[rev-vdW-DF2] AgLaTe2 in R-3m: formation energy = -0.92 eV per atom
[DFT (r2SCAN)] ordered NaMgAs0.5Sb0.5 in P4mm, #99: formation energy = -0.71 eV per atom
[DFT (LDA)] A15 Nb3Pt in Pm-3n, #223: formation energy = -0.43 eV per atom
[rSCAN] In2 N4 Sc1 Y1 in P-42m, #111: formation energy = -0.91 eV per atom
[vdW-DF-cx] LaYTl2Te2S2 in P2/m (remark: doubtful: it includes the strain energy of another functional's geometry): formation energy = -1.31 eV per atom
[MACE-MPA-0 (machine-learned potential)] ordered CsTa0.5Nb0.5O3 in Imm2, #44: formation energy = -2.55 eV per atom
[SevenNet-l3i5 (machine-learned potential)] pyrite-type platinum diarsenide: formation energy = -0.53 eV per atom; vs observed: formation enthalpy = -176 kJ/mol (give or take 0.051, at 298 K, from decomposition pressures by torsion effusion)
[DFT (r2SCAN)] ordered Mg0.5Cd0.5Te in Pmc21, #26: formation energy = -0.81 eV per atom